DFT results

wurtzite ZnS by GW (G0W0@PBE) => computed energy band gap 3.2 eV [experiment: band gap = 3.87 eV]
Ge2Si (C2/m), 4 GPa by GW (G0W0@PBEsol) => computed energy band gap 0.9 eV
Mn3Co2O5 (R-3m), -2.25% biaxial strain in the (11-20) plane by CHGNet 0.3.0 (machine-learned potential) => volume per atom 11 A^3/atom
RhCo4 (R-3m), uniaxial strain ε = +1% along [0001] by DFT-PBEsol => volume per atom 11 A^3/atom